Computed values

Q: What does B3LYP give for stibnite Sb2S3?
A: The calculated Eg is 2.5 eV.
Experiment gives it a band gap of 1.7 eV (orthorhombic stibnite, single crystal, optical absorption).

Q: What does BEEF-vdW give for rutile NiF2 [P42/mnm]?
A: The calculated Eg is 1.6 eV.
Experiment gives it a band gap of 9.0 eV.

Task: estimate the GGA-PBEsol result for chlorargyrite (AgCl).
Answer: calculated Eg 0.7 eV
Experiment gives it a band gap of 3.2 eV (rock-salt, 300 K, indirect).

Q: What does BLYP give for B20 MnSi [P213]?
A: The calculated Eg is 0.0 eV.
Experimentally, it has a band gap of 0 eV (a metal, no gap).